DFT results

| Compound | Symmetry | Case | Theory | Remark | Result | experiment |
|---|---|---|---|---|---|---|
| Zn7BeTe8 | Amm2 | - | HSE06 | - | calculated largest eigenvalue gap in the neighborhood of the Fermi level 2.475 eV; calculated E_gap (HOMO-LUMO) 2.475 eV | - |
| PtHf3S8 | C2/m | - | PBEsol | - | calculated largest eigenvalue gap in the neighborhood of the Fermi level 1.094 eV; calculated E_gap (HOMO-LUMO) 1.094 eV | - |
| RuAgKF6 | P312 | F_i^{×}, 27-atom cell | r2SCAN+rVV10 | - | calculated largest eigenvalue gap in the neighborhood of the Fermi level 1.510 eV; calculated E_gap (HOMO-LUMO) 0.000 eV | - |
| CdI2-type silicon disulfide | P-3m1 | Te_S, 1 in 48 | HSE06+D3(BJ) | - | calculated largest eigenvalue gap in the neighborhood of the Fermi level 1.808 eV; calculated E_gap (HOMO-LUMO) 1.808 eV | - |
| ZnTiN2 | I-42d | neutral Ti vacancy, 40-atom cell | LDA | - | calculated largest eigenvalue gap in the neighborhood of the Fermi level 1.220 eV; calculated E_gap (HOMO-LUMO) 0.000 eV | - |
| InGaZnO4 | R3m | Li substituting for In, 1 in 4 | HSE06 | doubtful | calculated largest eigenvalue gap in the neighborhood of the Fermi level 1.903 eV | undoped InGaZnO4 (R-3m): band gap = 3.5 eV (single crystal) |
| ordered YSc1.5Al0.5N3 | Pm | V_N^{×} (site 3 of 6), 24-atom cell | HSE06 | - | calculated largest eigenvalue gap in the neighborhood of the Fermi level 0.877 eV; calculated E_gap (HOMO-LUMO) 0.000 eV | - |
| AlCuIrNb | F-43m | - | PBE0 | - | calculated largest eigenvalue gap in the neighborhood of the Fermi level 1.202 eV; calculated E_gap (HOMO-LUMO) 1.202 eV | - |
| ordered Ga0.125Al0.875Sb | P1 | - | PBEsol | - | calculated largest eigenvalue gap in the neighborhood of the Fermi level 0.986 eV; calculated E_gap (HOMO-LUMO) 0.986 eV | - |
| α-bismuth ferrite | - | As_Fe, 1 in 8 | PBEsol | doubtful: the moment doesn't fit the electron count, so bands are partly filled on this k-mesh | calculated largest eigenvalue gap in the neighborhood of the Fermi level 0.320 eV; calculated E_gap (HOMO-LUMO) 0.000 eV | - |
| copper(I) tetracyanoborate | P-43m | - | revM11 | - | calculated largest eigenvalue gap in the neighborhood of the Fermi level 10.60 eV; calculated E_gap (HOMO-LUMO) 10.60 eV | - |
| MnScF5 | C2/c | - | HSE06 | - | calculated largest eigenvalue gap in the neighborhood of the Fermi level 5.465 eV; calculated E_gap (HOMO-LUMO) 5.465 eV; largest on-site spin moment 4.375 Bohr magnetons | - |
| Bi2Sb2STe5 | P-1 | P substituting for Sb, 1 in 6 | r2SCAN-L | - | calculated largest eigenvalue gap in the neighborhood of the Fermi level 0.287 eV; calculated E_gap (HOMO-LUMO) 0.287 eV | - |
| SnPbSSe | R-3m | Ge_Sn, 1 in 8 | HSE06 | doubtful: the cells may differ in a second way, such as a distortion that only some of them made, so their differences needn't come from the stated change | calculated largest eigenvalue gap in the neighborhood of the Fermi level 0.587 eV; calculated E_gap (HOMO-LUMO) 0.587 eV | - |
| tetragonal barium peroxide | - | Sc_Ba, 8.33% Sc | r2SCAN0 | - | calculated largest eigenvalue gap in the neighborhood of the Fermi level 3.895 eV; calculated E_gap (HOMO-LUMO) 3.895 eV; total spin moment m_s of the cell 1 Bohr magnetons; largest on-site spin moment 0.745 Bohr magnetons | - |
| ordered Mg0.125Cd0.75Zn0.125S | P-42m | Mg_Cd^{×} (site 1 of 3), 32-atom cell | BEEF-vdW | - | calculated largest eigenvalue gap in the neighborhood of the Fermi level 1.546 eV; calculated E_gap (HOMO-LUMO) 1.546 eV | - |
| HgAgSBr | Pmma | - | LDA | - | calculated largest eigenvalue gap in the neighborhood of the Fermi level 1.163 eV; calculated E_gap (HOMO-LUMO) 1.163 eV | - |
| calcium tungstate | C2/c | Nb_W, 1 in 4 | PBEsol+U | - | calculated largest eigenvalue gap in the neighborhood of the Fermi level 3.804 eV; calculated E_gap (HOMO-LUMO) 0.000 eV | - |
| ordered InTe0.5Se0.5 | Cm | Sb_Se, 1 in 9 | PBEsol+D3(BJ) | - | calculated largest eigenvalue gap in the neighborhood of the Fermi level 0.250 eV; calculated E_gap (HOMO-LUMO) 0.000 eV | - |
| Al2SiO5 | Pnnm | - | v2-sregTM | - | calculated largest eigenvalue gap in the neighborhood of the Fermi level 5.057 eV; calculated E_gap (HOMO-LUMO) 5.057 eV | band gap = 9.2 eV (andalusite, 300 K, normal-incidence specular reflectance) |
| Ruddlesden-Popper Ba2SnO4 | I4/mmm | Cd substituting for Sn, 1 in 5 | PBE0 | - | calculated largest eigenvalue gap in the neighborhood of the Fermi level 3.011 eV; total spin moment m_s of the cell 2 Bohr magnetons; largest on-site spin moment 0.338 Bohr magnetons | - |
| Hg2MgSTe2 | Cm | Se_Te (next to 3 Hg and 1 Mg), 1 in 12 | HSE06 | - | calculated largest eigenvalue gap in the neighborhood of the Fermi level 0.850 eV; calculated E_gap (HOMO-LUMO) 0.850 eV | - |
| chalcopyrite silver aluminum selenide | - | - | r2SCANh | - | calculated largest eigenvalue gap in the neighborhood of the Fermi level 2.413 eV; calculated E_gap (HOMO-LUMO) 2.413 eV | band gap = 2.7 eV (powder, diffuse reflectance) |
| PtSi4P4 | P1 | - | HSE06 | - | calculated largest eigenvalue gap in the neighborhood of the Fermi level 0.391 eV; calculated E_gap (HOMO-LUMO) 0.391 eV | - |